DFT results

vdW-DF gives C2H8IN (C2/m) a calculated E_g of 4.58 eV.
r2SCAN gives NbCr3Al2C2 (P3m1) a lattice parameter along the a axis of 2.905 angstrom, a unit-cell parameter c of 12.97 angstrom, a calculated density of 5.727 g/cc and an average nearest-neighbor distance of 2.160 angstrom.
PBEsol+DMFT gives FeNi2Ag (P4/mmm) a calculated E_g of 0.00 eV.
WC gives cubic NaNbO3 (P = 4 GPa) a lowest zone-center optical phonon frequency (negative if imaginary) of -153.8 cm⁻¹.
TM gives BaAu2Al2 (P4/nmm) (P = 1 GPa) a calculated E_g of 0.00 eV.
r2SCAN gives CoSnF6 (I4/m) (spins alternating (001) planes) a total magnetic moment per atom of 0.00 μB per atom.
r2SCAN gives Ta3Pd2 (I4/mmm) (under biaxial strain of -3% in the (100) plane) a density of states N(E) averaged over approximately E_F ± 0.2 eV of 0.701 states/eV per atom, a strain energy E_s of 16.22 meV atom⁻¹ and an average of the two in-plane principal stresses (tension taken as positive) of -5.236 GPa.
HSE06 gives Hf3SSe2Te3 (P3m1) (remark: doubtful: it includes the strain energy of another functional's geometry) a ΔE_f of -1.28 eV per atom.
HSE06 predicts that TiSnO4 (P212121) (on the lattice of TiVO4) has a calculated E_g of 4.67 eV.
r2SCAN predicts that GeMgSe2 (Cmc2_1) (remark: doubtful: it relaxed to a cell whose proportions differ from the given one's by over 8%) has an effective mass of electrons of 0.32 m0.
r2SCAN predicts that LaAu2Sn (R-3m) has a density of states N(E) averaged over approximately E_F ± 0.4 eV of 0.378 states/eV per atom.
r2SCAN+D3(BJ) predicts that C6H11NSe5 (P1) has a calculated density of 2.791 g/cc, an average nearest-neighbor distance of 1.268 angstrom, a lattice parameter along the a axis of 6.349 angstrom, a b lattice parameter of 6.789 angstrom, a unit-cell parameter c of 7.423 angstrom and an average first-shell bond length around the Se site of 1.620 angstrom.
r2SCAN gives Mn2IrRh2PtAl2 (P-4m2) (P-4m2 order with 33% unlike pairs) a lattice parameter along the a axis of 4.273 angstrom, a unit-cell parameter c of 6.058 angstrom, a calculated density of 11.37 g/cc and an average nearest-neighbor distance of 2.608 angstrom.
rVV10 gives Cd2Pd6B (Fm-3m) (remark: doubtful: it includes the strain energy of another functional's geometry) a ΔE_f of -0.33 eV per atom.
HSE06 gives FeIrPtGa (F-43m) a density of states N(E) averaged over approximately E_F ± 0.2 eV of 0.497 states/eV per atom, a spin polarisation near the Fermi level of -42.19 % and a highest spin moment of any atom of 3.610 Bohr magnetons.
PBEsol gives MgCu2-type ZrFe2 a mean atomic volume of 13.8 A^3/atom. When it is measured, the volume is 14.83 Å³/atom (diffraction).
TASK predicts that BaSrGe2Se4 (P2/m) has an effective mass of electrons of 0.28 m0.
PBEsol predicts that Ti3Co2PtSi3 (Cm) has a mean atomic volume of 14.5 A^3/atom.
MACE-MPA-0 (machine-learned potential) gives Ba2CdSeO6 (Fm-3m) a VRH shear modulus G of 49.62 GPa, a polycrystalline Young's modulus (Hill) of 126.4 GPa, an elastic constant C11 of 152.7 GPa, an elastic constant C12 of 63.37 GPa, an elastic constant C44 of 53.21 GPa and a Voigt-Reuss-Hill Poisson ratio ν_VRH of 0.274.
RPA@r2SCAN predicts that HfPtO4 (Cmmm) (input structure: Cmmm, No. 65) has a ΔE_f of -2.10 eV per atom.
PBEsol predicts that CaMgC2N4 (R-3m) has a B_0 of 86 GPa.
N12 gives NiGeO3 (R-3) (R-3 site ordering, fraction of unlike pairs = 25%) a total magnetic moment per atom of 0.40 μB per atom.
PBEsol predicts that Sc5Sb4Se (I4/m) has a density of states N(E) averaged over approximately E_F ± 0.2 eV of 0.278 states/eV per atom, a VRH shear modulus G of 42.36 GPa, a polycrystalline Young's modulus (Hill) of 106.9 GPa, an elastic constant C11 of 160.6 GPa, an elastic constant C12 of 42.65 GPa and an elastic constant C13 of 22.22 GPa.
r2SCAN gives α-WB (I4_1/amd) (under biaxial strain of +0.5% in the (110) plane) a lattice parameter along the a axis of 3.136 angstrom, a unit-cell parameter c of 16.99 angstrom, a calculated density of 15.48 g/cc, an average nearest-neighbor distance of 2.102 angstrom, a shortest B–X distance (X in the first shell) of 1.889 angstrom and a longest B bond length in the first coordination shell of 1.889 angstrom. Measurements on unstrained WB (α, MoB type, I41/amd) find a = 3.115, c = 16.93 Å. Measurements on unstrained WB (δ, tetragonal, I41/amd) find a density of 16 g/cm³.
r2SCAN predicts that CuMoO4-III (under biaxial strain of -1% in the (001) plane) has a longest Cu bond length in the first coordination shell of 1.992 angstrom and an ε_zz (z normal to the (001) plane) of 1.018 %.
MACE-MPA-0 (machine-learned potential) gives HfVAl2N2 (Amm2) a ΔE_f of -0.59 eV per atom.
mBJ predicts that CaB4O7 (Cmcm) (+3.6% biaxial strain in the (001) plane, other dimensions held) has a hole eff. mass (directional harmonic avg.) of 3.464 m0.
PBEsol predicts that K2PdS2 (Cmc21) has a VRH shear modulus G of 14.40 GPa, a polycrystalline Young's modulus (Hill) of 38.16 GPa, a Voigt-Reuss-Hill Poisson ratio ν_VRH of 0.325, a longitudinal wave velocity of the polycrystalline aggregate of 4.045 km/s and a v_t (polycrystal) of 2.059 km/s.
HSE06+D3 gives C10H8ClNO2S (P-1) a calculated density of 1.501 g/cc, an average nearest-neighbor distance of 1.189 angstrom, a lattice parameter along the a axis of 7.207 angstrom, a b lattice parameter of 8.654 angstrom, a unit-cell parameter c of 9.128 angstrom and an average first-shell bond length around the Cl site of 1.725 angstrom.
r2SCAN predicts that FeCo2B (Pnma) (-1% biaxial strain in the (100) plane) has a total magnetic moment per atom of 1.34 μB per atom.
PET-OMat-S (machine-learned potential) gives CrIr2Rh (P4/mmm) an elastic constant C44 of 238.9 GPa, a Voigt-Reuss-Hill Poisson ratio ν_VRH of 0.224, a longitudinal wave velocity of the polycrystalline aggregate of 5.715 km/s, a v_t (polycrystal) of 3.408 km/s and a Debye temperature Θ_D from the average sound velocity of 468.2 K.
PBEsol gives In3BP4 (R3m) a ΔE_f of 0.06 eV per atom.